Crystal  Space group  System  Theory  Remark  Result  lab value
Sr2SiS4  P2_1/m  -  optB88-vdW  -  mh* (harmonic average over directions) 0.773 mₑ  -
Cd4SSe3  P4/mmm  -  PET-OMAD-S (machine-learned potential)  -  mean atomic volume 21.7 Å³/atom  -
Mg4Au3Al intermetallic  R-3m  -  MS-PBEl  -  E_f -0.51 eV/atom  -
hexagonal Al4SiC4  -  at 1.5 GPa  r2SCAN-L  -  mh* (harmonic average over directions) 1.109 mₑ  -
C4H5N3O5  P-1  -  HSE06+D3(BJ)  -  mean atomic volume 9.9 Å³/atom  volume = 9.84 Å³/atom (170 K, diffraction)
uranium gold germanide UAu2Ge2  I4/mmm  -  LDA  not the ground state; doubtful: it includes the strain energy of another functional's geometry  E_f -0.04 eV/atom  -
cesium manganese fluoride Cs2MnF4  I4/mmm  -  SevenNet-l3i5 (machine-learned potential)  -  mean atomic volume 20.7 Å³/atom  -
YTiPd6 intermetallic  Pmm2  -  r2SCAN  -  ρ 9.977 g/cm3; average nearest-neighbor distance ⟨dNN⟩ 2.759 angstrom; lattice parameter a 4.500 angstrom; unit-cell parameter b 5.742 angstrom; c-axis lattice parameter 4.994 angstrom; mean distance d_avg of the 12 nearest atoms from the Pd site 2.836 angstrom  -
Al3SbO7  R3m  with the lattice vectors of Al3PO7  PBEsol+D3(BJ)  -  mh* (harmonic average over directions) 1.891 mₑ  -
Co5Ag3 intermetallic  Pmm2  -  TASK  -  electronic density of states near the Fermi level (within about 0.2 eV) 0.712 states/eV per atom; spin polarization ratio near the Fermi energy -68.32 %; largest atomic spin magnetic moment 2.031 μ_B  -
Ti4GaC3 MAX phase  -  ε_biax = -1% in the (0001) plane  r2SCAN  -  mean atomic volume 11.8 Å³/atom  -
CoNiAl2 intermetallic  Pmma  with the lattice vectors of RhNiAl2  r2SCAN-L  -  electronic density of states near the Fermi level (within about 0.2 eV) 0.640 states/eV per atom  -